With r2SCAN, we obtain for MgTiN2 (space group I41/amd) a calculated minimum direct energy gap of 0.12 eV.
Calculations on thorium(IV) nitride (space group #166) with GW (G0W0@r2SCAN) yield a calculated minimum direct energy gap of 2.95 eV, a QP weight at the VBM of 0.77, a Z_CBM of 0.80, a calculated E_g (with SOC) of 2.39 eV and a calculated minimum direct band gap with spin-orbit coupling of 2.85 eV. Experimentally, it has a band gap of 1.7 eV.
Calculations on Tl₂AgVCl₆ (space group #12) with r2SCAN+U+rVV10 yield a calculated minimum direct energy gap of 1.34 eV and a calculated E_g (with SOC) of 1.28 eV.
With r2SCAN+rVV10, we obtain for GdErH₂Br₄ (space group #187) (remark: 4f levels left out) a calculated minimum direct energy gap of 3.30 eV.
With HSE06, we obtain for RbYP4O12 (space group P21/c) a calculated minimum direct energy gap of 7.59 eV and a calculated E_g (with SOC) of 7.58 eV.
Calculations on Zn₂MnPd₂O₈ (space group #12) with HSE06 yield a calculated minimum direct energy gap of 2.80 eV.
Calculations on U₂CmO₆ (space group #9) with HSE06 yield a calculated minimum direct energy gap of 1.70 eV.
Calculations on SrRuSbO6 (space group P312) with HSE06 yield a calculated minimum direct energy gap of 2.68 eV.
With HSE06, we obtain for C4H5CuN2S3 (space group P21/c) a calculated minimum direct energy gap of 2.91 eV and a calculated E_g (with SOC) of 2.90 eV.
Calculations on K₂H₂S (space group #139) with HSE06 yield a calculated minimum direct energy gap of 4.79 eV and a calculated E_g (with SOC) of 4.55 eV.
Calculations on BaSrTcO₄ (space group #107) with HSE06 yield a calculated minimum direct energy gap of 3.27 eV.
Calculations on CuAl2AsSe2 (space group I-4m2) with HSE06 yield a calculated minimum direct energy gap of 1.83 eV and a calculated E_g (with SOC) of 1.80 eV.
With r2SCAN+rVV10, we obtain for TlBiI4 (space group C2/c) a calculated minimum direct energy gap of 2.16 eV and a calculated E_g (with SOC) of 1.23 eV.
With HSE06, we obtain for Cs₂TlYBr₆ (space group #14) a calculated minimum direct energy gap of 4.64 eV, a calculated E_g (with SOC) of 4.23 eV and a calculated minimum direct band gap with spin-orbit coupling of 4.30 eV.
Calculations on RbPuTeCl₂ (space group #63) with HSE06 yield a calculated minimum direct energy gap of 1.18 eV.
With r2SCAN+U, we obtain for Sr3Fe2WO9 (space group C2/m) a calculated minimum direct energy gap of 1.97 eV and a calculated E_g (with SOC) of 1.95 eV.
Calculations on C₂₀H₁₇GeN (space group #2) with HSE06 yield a calculated minimum direct energy gap of 4.98 eV and a calculated E_g (with SOC) of 4.93 eV.
Calculations on KAgCeBr6 (space group P-31c) with HSE06 yield a calculated minimum direct energy gap of 1.87 eV and a calculated E_g (with SOC) of 1.76 eV.
Calculations on BaAg₂ZnF₆ (space group #14) with HSE06 yield a calculated minimum direct energy gap of 4.01 eV and a calculated E_g (with SOC) of 3.84 eV.
Calculations on Na₄EuGe₂S₆ (space group #5) with HSE06 yield a calculated minimum direct energy gap of 2.56 eV.
With HSE06, we obtain for CmBr2Cl (space group Pm) a calculated minimum direct energy gap of 4.64 eV and a calculated E_g (with SOC) of 4.28 eV.
With HSE06, we obtain for Rb₂HgCdF₆ (space group #225) a calculated minimum direct energy gap of 3.60 eV, a calculated E_g (with SOC) of 3.52 eV and a calculated minimum direct band gap with spin-orbit coupling of 3.52 eV.
Calculations on DyAg₅F₈ (space group #82) with HSE06 (remark: 4f levels left out) yield a calculated minimum direct energy gap of 2.71 eV.
Calculations on C₂₀H₁₈N₈NiS₄ (space group #2) with HSE06 yield a calculated minimum direct energy gap of 2.13 eV and a calculated E_g (with SOC) of 2.06 eV.